Simulation summary

According to rigid-ion Morse (force field), Zn2MgO3 [R3] has a V/N of 11.8 Å³/atom. At the SevenNet-0+D3(BJ) (machine-learned potential) level, MgSnO2 [Imma] shows a V/N of 16.5 Å³/atom. According to DFT (LDA), B2 nitinol [Pm-3m] (pressurized to 9 GPa) has a V/N of 12.1 Å³/atom. When TiNi (P21/m) at ambient pressure is measured, the volume is 13.70 Å³/atom (diffraction). At the DFT-PBE level, NaLiBr2 [P4/mmm] shows a V/N of 23.9 Å³/atom. According to DFT (LDA), Li8GeO6 [P63cm] has a V/N of 8.8 Å³/atom. In the lab, it shows a volume of 9.37 Å³/atom (diffraction). At the r2SCAN+rVV10 level, strontium hafnate [P4mm] (remark: doubtful) shows a V/N of 13.8 Å³/atom. At the SevenNet-l3i5 (machine-learned potential) level, BiNaF2Br2 [P4mm] ((001) biaxial strain, ε = +2%) shows a V/N of 20.0 Å³/atom. According to PET-OMat-S (machine-learned potential), SnFe2BaO6 [P4/mmm] has a V/N of 12.3 Å³/atom. At the PBE+U level, Pt4Co3CaO12 [Im-3] shows a V/N of 11.1 Å³/atom. At the DFT-PBE level, TaSnGe2 [P3m1] shows a V/N of 27.9 Å³/atom. At the DFT-r2SCAN level, LuPtSn [P-62m] (+1% biaxial strain in the (0001) plane) shows a V/N of 21.0 Å³/atom. According to MACE-MPA-0 (machine-learned potential), W2TaN3 [Amm2] has a V/N of 10.2 Å³/atom. At the vdW-DF-C09 level, hexagonal gallium(II) sulfide shows a V/N of 21.6 Å³/atom. Experimentally, GaS (P63/mmc) has a volume of 21.57 Å³/atom (diffraction). At the DFT-PBEsol level, rock-salt yttrium nitride ((001) biaxial strain, ε = +1.6%) shows a V/N of 14.6 Å³/atom. In experiments on unstrained YN (Fm-3m), the volume is 14.65 Å³/atom (diffraction). According to DFT-PBE, Al4Ti2W3 [C222] has a V/N of 15.9 Å³/atom. According to DFT (LDA), Ti3HfSi4 [Pmmm] has a V/N of 14.5 Å³/atom. According to LAK, TiZrLi4Si2O10 [P4mm] ((001) biaxial strain, ε = -2.4%) has a V/N of 10.5 Å³/atom. At the rigid-ion Morse (force field) level, ZnMgO2 [P-4m2] ((001) biaxial strain, ε = -2%) shows a V/N of 11.8 Å³/atom. At the PET-OMAD-S+D3(BJ) (machine-learned potential) level, barium hydride iodide [P4/nmm] shows a V/N of 26.0 Å³/atom. As measured, BaHI (P4/nmm) has a volume of 30.56 Å³/atom (diffraction). According to DFT-r2SCAN, Cu3Ni [Cmmm] (pressurized to 1.5 GPa) has a V/N of 11.1 Å³/atom. At the DFT-PBEsol level, MnCoFe2 [R-3m] (remark: doubtful) shows a V/N of 10.3 Å³/atom. According to optB88-vdW, NiAs-type manganese bismuth has a V/N of 22.9 Å³/atom. When it is measured, the volume is 24.50 Å³/atom (diffraction). According to DFT-PBEsol, GaScYN3 [Cm] has a V/N of 11.8 Å³/atom. At the SevenNet-0 (machine-learned potential) level, CuScOTe [Pmm2] (remark: doubtful: it relaxed to a cell whose proportions differ from the given one's by over 8%) shows a V/N of 18.7 Å³/atom. At the MACE-MPA-0 (machine-learned potential) level, Ru2CaSrO6 [Amm2] (-3% axial strain in the [010] direction) shows a V/N of 11.9 Å³/atom. At the DFT-PBEsol level, SnGe9 [Imm2] (+1.5% axial strain in the [100] direction) shows a V/N of 24.2 Å³/atom. According to LAK, cubic cesium lead bromide [Pm-3m] (-3% axial strain in the [110] direction) has a V/N of 42.7 Å³/atom. In the lab, unstrained CsPbBr3 (Pm-3m) shows a volume of 40.45 Å³/atom (diffraction). At the CHGNet 0.3.0 (machine-learned potential) level, CdZnLi2P2 [P-4m2] (+1% axial strain in the [100] direction) shows a V/N of 17.5 Å³/atom. According to PET-OMat-S (machine-learned potential), Co2NiSn6 [P-3m1] has a V/N of 20.0 Å³/atom. According to DFT-PBEsol, θ-dinickel silicide has a V/N of 10.7 Å³/atom. Measurements on it find a volume of 10.22 Å³/atom (diffraction). At the MACE-MPA-0 (machine-learned potential) level, SnGePb6 [P-42m] (at 6 GPa) shows a V/N of 34.0 Å³/atom. According to DFT-PBEsol, ZrHfN2 [P-6m2] has a V/N of 11.6 Å³/atom.